First-principles data

MS-B86bl predicts that InMnVF6 [P312] has a highest spin magnetic moment among all atomic sites of 4.610 Bohr magnetons.
HSE06+D3(BJ) gives C12H10CuN12 [P-1] (+1.5% biaxial strain in the (001) plane) a highest spin magnetic moment among all atomic sites of 0.749 Bohr magnetons.
LDA predicts that orthorhombic PuSi<sub>2</sub> (plutonium disilicide) [#65] has a highest spin magnetic moment among all atomic sites of 4.682 Bohr magnetons.
LDA predicts that tetragonal FeBa<sub>2</sub>O<sub>5</sub> [#107] (spin spiral, turn angle 120°) has a highest spin magnetic moment among all atomic sites of 1.396 Bohr magnetons and an energy difference E − E(ferromagnetic start) of -9.060 meV per Fe atom.
PBEsol gives orthorhombic InCo<sub>3</sub>Y<sub>3</sub> [#63] (remark: doubtful: two programs disagree under PBEsol) a highest spin magnetic moment among all atomic sites of 0.456 Bohr magnetons.
r2SCAN predicts that 1:2 ordered perovskite barium nickel niobate (-2.25% [11-20] uniaxial strain, lateral dimensions fixed) has a highest spin magnetic moment among all atomic sites of 1.679 Bohr magnetons, an energy relative to the unstrained structure of 6.537 meV/atom and a σ (uniaxial, tension positive) of -6.583 GPa. When unstrained Ba3NiNb2O9 (P-3m1) is measured, the ordered moment is 1.81 μB (for Ni, 2 K, neutron powder diffraction).
r2SCAN predicts that orthorhombic VLuPO [#51] (+2% (100) biaxial strain, out-of-plane dimension fixed) has a highest spin magnetic moment among all atomic sites of 2.075 Bohr magnetons, an energy relative to the unstrained structure of 11.33 meV/atom and an average in-plane stress (tensile positive) of 5.091 GPa.
HSE06+D3(BJ) predicts that trigonal VTiHfTe<sub>6</sub> [#156] (-0.8% isotropic strain within the (0001) plane) has a highest spin magnetic moment among all atomic sites of 1.698 Bohr magnetons.
r2SCAN predicts that Sm6TaO12 [R-3] has a highest spin magnetic moment among all atomic sites of 4.760 Bohr magnetons.
HISS predicts that orthorhombic Cr<sub>2</sub>BaO<sub>5</sub> [#59] (+4.5% [001] uniaxial strain, lateral dimensions fixed) (remark: doubtful: the result may have an error that comes from the set-up or the analysis) has a highest spin magnetic moment among all atomic sites of 1.667 Bohr magnetons.
HSE06 gives K2SrMnV2O8 [P-3m1] a highest spin magnetic moment among all atomic sites of 4.570 Bohr magnetons.
PBEsol predicts that orthorhombic VCa<sub>2</sub>O<sub>4</sub> [#55] (AFM, alternating (010) planes) has a highest spin magnetic moment among all atomic sites of 0.961 Bohr magnetons and a total energy referenced to the ferromagnetically initialised calculation of 0.46 meV per V atom.
HSE06 predicts that tetragonal AlFe<sub>7</sub>N<sub>2</sub> [#123] has a highest spin magnetic moment among all atomic sites of 3.049 Bohr magnetons.
HSE06 predicts that monoclinic Sn<sub>2</sub>MoS<sub>4</sub>Se<sub>2</sub> [#12] (+2% isotropic strain within the (001) plane) has a highest spin magnetic moment among all atomic sites of 1.758 Bohr magnetons.
TPSS gives tetragonal CoHgC<sub>4</sub>N<sub>4</sub>Se<sub>4</sub> [#82] a highest spin magnetic moment among all atomic sites of 2.528 Bohr magnetons.
PBEsol predicts that monoclinic PtNiLa<sub>2</sub>O<sub>6</sub> [#12] (parallel (FM) spin order) has a highest spin magnetic moment among all atomic sites of 1.410 Bohr magnetons.
rSCAN gives tetragonal MnCs<sub>2</sub>F<sub>5</sub> [#123] (remark: not the ground state) a highest spin magnetic moment among all atomic sites of 3.723 Bohr magnetons.
HLE17 predicts that trigonal CuF6InRb [P312, trigonal] has a highest spin magnetic moment among all atomic sites of 0.713 Bohr magnetons.
LDA+U+SOC predicts that a sheet of AmOBr (americium oxybromide) (under an in-plane biaxial strain of +0.75%) has a highest spin magnetic moment among all atomic sites of 5.696 Bohr magnetons and a largest orbital moment magnitude on any atom of 1.702 Bohr magnetons.
rev-vdW-DF2 predicts that trigonal RhNiKCl<sub>6</sub> [#162] has a highest spin magnetic moment among all atomic sites of 1.249 Bohr magnetons.
vdW-DF2 gives tetragonal MnAg<sub>2</sub>SiS<sub>4</sub> [#121] (↑↑↓) a highest spin magnetic moment among all atomic sites of 4.217 Bohr magnetons and an E − E(FM start) of -9.640 meV per Mn atom.
SOGGA11-X predicts that monoclinic CuF<sub>3</sub> (copper(III) fluoride) [#12] (applied [010]–[001] shear of +4.5%) has a highest spin magnetic moment among all atomic sites of 1.270 Bohr magnetons.
mBEEF gives hexagonal CNaO5Pu [P63/mmc, hexagonal] a highest spin magnetic moment among all atomic sites of 3.261 Bohr magnetons.
N12-SX gives cubic MnNaKH<sub>6</sub> [#216] a highest spin magnetic moment among all atomic sites of 2.914 Bohr magnetons.